Computed values

formula  symmetry  system  measured  theory  remark  result
orthorhombic tantalum pentoxide (Ta2O5)  No. 65  -0.5% isotropic strain within the (001) plane  unstrained Ta2O5 (Pmmm): volume 12.73 Å³/atom (diffraction)  PET-OMat-S+D3(BJ) (machine-learned potential)  -  mean atomic volume 14 Å³ per atom
tetragonal Mg2PtZn  No. 123  constrained to the Li2PtZn lattice  -  DFT-PBEsol  doubtful  Fermi-surface average of vF 8.929 10⁵ m/s